First-principles data

crystal	symmetry	case	functional	result	expt.
rock salt RbI	No. 225	-	DFT-PBEsol	crystallographic density Dx 3.627 g/cc; ⟨dNN⟩ 3.650 Å; cell parameter a 7.299 Å; ⟨d⟩ from the Rb site to its 6 NNs 3.650 Å	density = 3.551 g/cm³ (cubic, single crystal, 300 K), a = 7.342 Å (NaCl structure, 300 K)
MgZn₂S₃	No. 119	-	DFT-PBEsol	crystallographic density Dx 3.427 g/cc; ⟨dNN⟩ 2.347 Å; cell parameter a 3.849 Å; lattice constant c 16.43 Å; ⟨d⟩ from the Mg site to its 4 NNs 2.426 Å	-
Re₃Os	No. 223	-	DFT-PBEsol	crystallographic density Dx 21.28 g/cc; ⟨dNN⟩ 2.517 Å; cell parameter a 4.889 Å; ⟨d⟩ from the Re site to its 14 NNs 2.841 Å	-
Sc₄C₃	No. 166	-	DFT-PBEsol	crystallographic density Dx 3.270 g/cc; ⟨dNN⟩ 2.178 Å; cell parameter a 3.730 Å; lattice constant c 27.29 Å; ⟨d⟩ from the Sc site to its 4 NNs 2.285 Å	-
c-BN	-	-4.5% (001) biaxial strain	DFT-PBEsol	crystallographic density Dx 3.774 g/cc; ⟨dNN⟩ 1.526 Å; shortest bond length from B to its first coordination sphere 1.526 Å; distance from B to its farthest first-shell neighbor 1.526 Å; out-of-plane strain normal to (001) 2.029 %	unstrained BN (cubic (β), F-43m): density = 3480 kg/m³
SiGe₃O₈	No. 71	-	DFT-PBEsol	crystallographic density Dx 5.728 g/cc; ⟨dNN⟩ 1.831 Å; cell parameter a 5.670 Å; cell length b 6.174 Å; lattice constant c 6.194 Å; mean bond length at the Ge site for 6-fold coordination 1.889 Å	-
YAl2Si2	P-3m1	-	DFT-PBEsol	crystallographic density Dx 3.374 g/cc; ⟨dNN⟩ 2.579 Å; cell parameter a 4.174 Å; lattice constant c 6.493 Å; ⟨d⟩ from the Y site to its 6 NNs 2.933 Å	a = 4.195, c = 6.581 Å (powder, X-ray diffraction)
Na3LiCl4	Pm-3m	-	DFT-r2SCAN	crystallographic density Dx 2.183 g/cc; ⟨dNN⟩ 2.746 Å; cell parameter a 5.491 Å; mean bond length at the Na site for 6-fold coordination 2.746 Å; mean bond length at the Li site for 6-fold coordination 2.746 Å	-
Ag₃Pt	No. 221	-	DFT-PBEsol	crystallographic density Dx 13.37 g/cc; ⟨dNN⟩ 2.835 Å; cell parameter a 4.009 Å; mean bond length at the Pt site for 12-fold coordination 2.835 Å; mean bond length at the Ag site for 12-fold coordination 2.835 Å	-
cubic NbC	-	-	DFT-PBEsol	crystallographic density Dx 7.909 g/cc; ⟨dNN⟩ 2.225 Å; cell parameter a 4.450 Å; ⟨d⟩ from the Nb site to its 6 NNs 2.225 Å	density = 7.82 g/cm³ (face-centred cubic), a = 4.47 Å (rock salt cubic, powder, X-ray diffraction)
MgCu₂S₂	No. 139	-	DFT-r2SCAN	crystallographic density Dx 4.615 g/cc; ⟨dNN⟩ 2.503 Å; cell parameter a 3.507 Å; lattice constant c 12.61 Å; ⟨d⟩ from the Mg site to its 8 NNs 2.904 Å	-
L12 LiAl₃	-	-	DFT-PBEsol	crystallographic density Dx 2.276 g/cc; ⟨dNN⟩ 2.830 Å; cell parameter a 4.002 Å; ⟨d⟩ from the Al site to its 12 NNs 2.830 Å	a = 4.01 Å (δ' (L1_2), precipitate in Al-Li alloys)